## cubic CdZnAl4O8 in F-43m
PBE results
volume per atom: 10.3 Å³/atom

## cubic TaRu3 in Pm-3m
LDA results
volume per atom: 14.0 Å³/atom

## orthorhombic Al3GaN2As2 in Fmm2
PET-OMat-S (machine-learned potential) results
volume per atom: 16.3 Å³/atom

## rock-salt scandium monosulfide
PET-OMat-S (machine-learned potential) results
volume per atom: 17.8 Å³/atom
lab value: volume = 17.23 Å³/atom (diffraction)